DFT results

Within HSE06, NaZn4As3 (R-3m) is found to have a computed bandgap energy of 0.76 eV.
BaTiO2F2 (Cc) was studied in GW (G₀W₀@r2SCAN), where its computed bandgap energy equals 5.61 eV.
H2B2P2O7 (C2) was studied in HSE06, where its computed bandgap energy equals 8.00 eV.
Sr3Zn2In4P6 (R-3m) was studied in HSE06, where its computed bandgap energy equals 1.22 eV.
NbS2Cl2 (C2/m) was studied in HSE06, where its computed bandgap energy equals 2.33 eV. Experimentally, it has a band gap of 1.89 eV (single crystal, 298 K, indirect, optical absorption).
antimony selenobromide (SbSeBr) (Pnma) was studied in HSE06, where its computed bandgap energy equals 1.89 eV. In the lab, it shows a band gap of 1.84 eV (SbSI type).
HoSI (Pmmn) was studied in vdW-DF-cx (remark: 4f levels left out), where its computed bandgap energy equals 2.44 eV.
Li2BaGeS4 (I-42m) was studied in r2SCAN+rVV10, where its computed bandgap energy equals 2.52 eV. In experiments on Li2BaGeS4 (I-42m), the band gap is 3.66 eV (powder).
strontium yttrium tantalate (Sr2YTaO6) (P21/c) was studied in HSE06, where its computed bandgap energy equals 5.50 eV. As measured, Sr2YTaO6 (P21/c) has a band gap of 4.7 eV (powder, diffuse reflectance).
LiSrSb (Pnma) was studied in HSE06, where its computed bandgap energy equals 1.17 eV.
potassium oxide (K2O) (Pnma) was studied in HSE06+D3, where its computed bandgap energy equals 4.10 eV.
Zn3PI3 (Pm) was studied in HSE06, where its computed bandgap energy equals 3.07 eV.